First-principles data

LDA run on α-MnSe (No. 225) (remark: not the ground state) finished: atomic volume = 16.7 Å³/atom; vs experimental value: volume = 20.66 Å³/atom (diffraction)
HSE06 run on Ru₃Rh (No. 221) (remark: doubtful: it includes the strain energy of another functional's geometry) finished: ΔE_mix vs. Fm3̄m Rh and Fm3̄m Ru = -3.974 meV atom⁻¹